Co$_{2}$Si$_{3}$ (P-3m1)
functional: DFT (r2SCAN)
atomic volume: 11.6 Å³/atom

GeI$_{2}$(111) surface (Fd-3m)
functional: DFT (r2SCAN)
remark: may be polar
surface formation energy: 0.24 J m⁻²

SrNbSe3 (Pnma)
functional: r2SCAN+rVV10
atomic volume: 24.8 Å³/atom

CuCd$_{4}$O$_{5}$ (C2/m)
functional: r2SCAN+U
formation energy per atom: -1.13 eV atom⁻¹

CaYMn$_{2}$O$_{6}$ (Pmc2$_{1}$)
functional: DFT (r2SCAN)
atomic volume: 10.7 Å³/atom

As$_{2}$TeS$_{2}$ (Cm)
functional: optB86b-vdW
net magnetic moment μ: 0.00 μ_B/atom

NaNbF6 (Fm-3m), (110) surface
functional: DFT (r2SCAN)
surface formation energy: 0.20 J m⁻²

Fe3Al5 (P4/mmm)
functional: DFT (r2SCAN)
formation energy per atom: -0.22 eV atom⁻¹

Ti$_{2}$VAl (Fm-3m), spin-restricted
functional: DFT (r2SCAN)
crystal density: 4.62 g/cm³
cohesive energy (E$_{coh}$): 4.58 eV atom⁻¹
DOS at E$_{F}$: 1.545 per eV per atom

spinel Ni$_{2}$GeO$_{4}$
functional: PBEsol+DMFT at 600 K, paramagnetic
maximum instantaneous local moment along a single axis (DMFT): 1.91 μB
largest long-lived local moment along one axis in paramagnetic DMFT: 1.88 μB
DMFT band gap in the paramagnetic phase: 4.2 eV

SmMoRuSi$_{2}$ (I-4m2)
functional: DFT (PBEsol)
remark: 4f moments left out
net magnetic moment μ: 0.17 μ_B/atom

Fe$_{9}$O$_{14}$ (P2$_{1}$/c)
functional: r2SCAN+U
formation energy per atom: -1.62 eV atom⁻¹

Mg$_{2}$CdBi$_{2}$ (P-4m2)
functional: DFT (r2SCAN)
atomic volume: 31.8 Å³/atom

VPdAu (Ama2)
functional: DFT (r2SCAN)
site magnetic moment (max.): 1.96 μB
magnetisation μ$_{0M}$: 0.00 T
abs(P(E$_{F}$)): 0.00 %
energy of the lowest non-ferromagnetic order relative to the ferromagnetic state: -153.5 meV per magnetic atom

B-type Y$_{2}$O$_{3}$
functional: the learned potential PET-MAD, at its own relaxed structure and not DFT's
volume V after geometry optimisation with a machine-learned force field: 14.14 Å³/atom
MLIP formation energy (MLIP-relaxed structures): -3.798 eV atom⁻¹
ML-potential decomposition energy (negative if stable, all structures relaxed with the same potential): 96 meV atom⁻¹
expt.: Y2O3 (Ia-3): volume = 14.89 Å³/atom (diffraction), formation enthalpy = -1900 kJ/mol (298 K)

Mg$_{2}$Ga$_{2}$O$_{5}$ (P2)
functional: DFT (r2SCAN)
net magnetic moment μ: 0.00 μ_B/atom

Zr$_{4}$PtSi$_{4}$ (P2$_{1}$/c)
functional: the RPA on formation and cohesion (on r2SCAN's orbitals)
RPA cohesive energy: 6.09 eV atom⁻¹

Ag$_{2}$CuPO$_{4}$ (P2$_{1}$/c)
functional: r2SCAN+rVV10
remark: the magnetic order is undecided
site magnetic moment (max.): 0.67 μB
magnetisation μ$_{0M}$: 0.11 T
abs(P(E$_{F}$)): 71 %
energy of the lowest non-ferromagnetic order relative to the ferromagnetic state: -0.1 meV per magnetic atom

AuScGeO$_{5}$ (Pmma)
functional: DFT (r2SCAN)
formation energy per atom: -1.89 eV atom⁻¹

Tl$_{2}$Re$_{3}$Cl$_{18}$ (P1)
functional: r2SCAN+rVV10
crystal density: 4.49 g/cm³
decomposition energy (negative if stable): 22 meV atom⁻¹
cohesive energy (E$_{coh}$): 3.20 eV atom⁻¹

Mn$_{4}$RuIr$_{2}$Ga (I-4m2)
functional: DFT (r2SCAN)
G: 66 GPa
elastic modulus (E): 175 GPa

VMo2Cr (Cmme)
functional: DFT (r2SCAN)
formation energy per atom: -0.07 eV atom⁻¹

Y2ZnRuO6 (P21/m)
functional: hybrid DFT (HSE06)
formation energy per atom: -2.48 eV atom⁻¹

Ba$_{3}$RuO$_{5}$ (Pnma)
functional: DFT (r2SCAN)
crystal density: 6.13 g/cm³
decomposition energy (negative if stable): 85 meV atom⁻¹
cohesive energy (E$_{coh}$): 5.27 eV atom⁻¹